Crystal & Symmetry & System & Functional & Remark & Cell volume per atom [Å3/atom] & experiment \\
\hline
HfZr$_3$N$_4$ & P4/mmm, no. 123 & - & r2SCAN & - & 11.9 & - \\
Hf3VN4 & P4/mmm & - & LDA & doubtful & 10.6 & - \\
Al$_2$Cu & P$\bar{3}$m1, no. 164 & - & WC & - & 14.3 & Al2Cu (I4/mcm): volume = 14.96 Å³/atom (diffraction) \\
hcp rhenium & P6$_3$/mmc, no. 194 & +2.4% (0001) biaxial strain & PBE & - & 15.4 & unstrained Re (P63/mmc): volume = 14.71 Å³/atom (diffraction) \\
VFeSb & F-43m & at 8 GPa & BLYP & - & 16.0 & - \\
AlB2-type niobium diboride & P6/mmm, no. 191 & - & PBE & - & 9.3 & - \\
zinc-blende GaSb & F-43m & - & r2SCAN & - & 28.9 & - \\
Pt2Si & I4/mmm & +1% biaxial strain in the (001) plane & LDA & - & 15.3 & unstrained Pt2Si (I4/mmm): volume = 15.49 Å³/atom (diffraction) \\
beta-tin & - & +2% (001) biaxial strain & PBE+D3(BJ) & - & 27.9 & unstrained Sn (I41/amd): volume = 27.06 Å³/atom (298 K, diffraction) \\
zinc-blende gallium arsenide & - & -0.5% [110] uniaxial strain & PBEsol & - & 22.7 & unstrained GaAs (F-43m): volume = 22.59 Å³/atom (diffraction) \\
RuB$_2$ (ruthenium diboride) & Fddd, no. 70 & - & PBEsol & - & 8.8 & RuB2 (Pmmn): volume = 8.97 Å³/atom (diffraction) \\
K$_2$PdBr$_4$ (potassium tetrabromopalladate(II)) & P4/mmm, no. 123 & +1% [001] uniaxial strain & r2SCAN & - & 34.2 & unstrained K2PdBr4 (P4/mmm): volume = 33.79 Å³/atom (diffraction) \\
GaScInN$_3$ & I4mm, no. 107 & - & r2SCAN & - & 11.3 & - \\
KNa$_2$Sb & Fm$\bar{3}$m, no. 225 & - & LDA & - & 26.6 & - \\
In$_3$AlP$_4$ & P$\bar{4}$m2, no. 115 & - & PBEsol & - & 24.0 & - \\
AlGaF$_6$ & R$\bar{3}$, no. 148 & - & PBE & - & 12.1 & - \\